AlCu3 (space group Pmmn, no. 59); DFT-PBEsol; volume per atom: 12.0 Å³ per atom
Mn7S2Te5 (space group R3m); MACE-MPA-0 (machine-learned potential); volume per atom: 29.9 Å³ per atom
Hg4MgSe2Te3 (space group R3m, no. 160); DFT-PBEsol; volume per atom: 32.1 Å³ per atom
Mg2SrTe3 (space group P-3m1, no. 164); DFT-PBEsol; volume per atom: 29.0 Å³ per atom
Zn5CdSe4Te2 (space group P31m, no. 157), (0001) plane strained biaxially by -1.6%; DFT-r2SCAN; volume per atom: 25.0 Å³ per atom
gamma-Si3N4 (space group Fd-3m), +0.8% uniaxial strain along [110]; PET-OMAD-S (machine-learned potential); volume per atom: 8.3 Å³ per atom [measured: unstrained Si3N4 (P63/m): volume = 10.42 Å³/atom (diffraction)]
Ni3Pt3TiHf (space group Fmmm, no. 69), 3 GPa; PET-MAD-S 1.6 (machine-learned potential); volume per atom: 13.7 Å³ per atom
PbCaLi2Cl6 (space group R3, no. 146), uniaxial [0001] strain of -1.5%; DFT-HSE06; volume per atom: 24.4 Å³ per atom
AgMgRbTe2 (space group I-4m2, no. 119); PET-MAD-S 1.6 (machine-learned potential); volume per atom: 32.0 Å³ per atom
Pt6Fe5Mn (space group Cmmm, no. 65); DFT-r2SCAN (remark: not the ground state); volume per atom: 14.1 Å³ per atom
ordered GaSe0.25S0.75 (space group P1, no. 1); MACE-MPA-0+D3(BJ) (machine-learned potential); volume per atom: 22.9 Å³ per atom
InCd2NaS4 (space group Cm, no. 8); DFT (LDA); volume per atom: 24.7 Å³ per atom
BiGaIn6 (space group P4/mmm, no. 123), (100) plane strained biaxially by -1.5%; DFT-r2SCAN; volume per atom: 26.2 Å³ per atom
Pd15Nb2HfSi3 (space group Cmmm, no. 65), uniaxial [010] strain of +1.6%; DFT-r2SCAN; volume per atom: 15.5 Å³ per atom
C20H19NO4 (space group P-1); PET-OMAD-S+D3(BJ) (machine-learned potential); volume per atom: 9.2 Å³ per atom [measured: volume = 9.79 Å³/atom (173 K, diffraction)]
PdZr3Si3 (space group C2/m, no. 12), (001) plane strained biaxially by +3%; DFT-r2SCAN; volume per atom: 17.9 Å³ per atom
InCuIrTa (space group F-43m, no. 216); optPBE-vdW; volume per atom: 16.4 Å³ per atom
ordered Si0.375Ge0.625O2 (space group P1, no. 1); rigid-ion Morse (force field); volume per atom: 13.2 Å³ per atom
Mg2Co3Ga (space group R-3m); DFT-PBEsol; volume per atom: 13.5 Å³ per atom
C3H3BrN2O3 (space group P21/m, no. 11); SCAN+rVV10; volume per atom: 11.3 Å³ per atom
TaPd2Au (space group I4/mmm); DFT-HSE06; volume per atom: 15.7 Å³ per atom
Zn2Ge3O8 (space group C2/m, no. 12); MACE-MPA-0 (machine-learned potential); volume per atom: 10.9 Å³ per atom [measured: Zn2Ge3O8 (P4332): volume = 10.65 Å³/atom (diffraction)]
Pb2Sr2NaB3N6 (space group Fmmm, no. 69); DFT-r2SCAN; volume per atom: 15.4 Å³ per atom
Al2In3P2Sb3 (space group R3m, no. 160), uniaxial [1-100] strain of +2.4%; SOGGA; volume per atom: 28.6 Å³ per atom
Mo2N (space group I41/amd), +1.6% uniaxial strain along [110]; DFT-r2SCAN; volume per atom: 12.1 Å³ per atom [measured: unstrained Mo2N (I41/amd): volume = 11.76 Å³/atom (diffraction)]
Bi3Be4Na (space group R-3m, no. 166); SevenNet-l3i5 (machine-learned potential) (remark: doubtful: it relaxed to a cell whose proportions differ from the given one's by over 8%); volume per atom: 21.4 Å³ per atom
LiAg2Cl3 (space group Fmmm); DFT-r2SCAN; volume per atom: 20.2 Å³ per atom
Ag2YGaGeO6 (space group C2), at 3 GPa; DFT-r2SCAN; volume per atom: 13.6 Å³ per atom
LuYO3 (space group R-3c, no. 167); SCAN; volume per atom: 13.9 Å³ per atom
L10 PtFe (space group P4/mmm), +0.8% biaxial strain in the (001) plane; DFT-PBEsol (remark: not the ground state); volume per atom: 13.4 Å³ per atom [measured: unstrained PtFe (P4/mmm): volume = 13.70 Å³/atom (diffraction)]
Ni7Mo2 (space group C2/m, no. 12); SevenNet-l3i5 (machine-learned potential); volume per atom: 11.7 Å³ per atom
TiCoNi2 (space group P4/mmm); DFT-r2SCAN; volume per atom: 11.4 Å³ per atom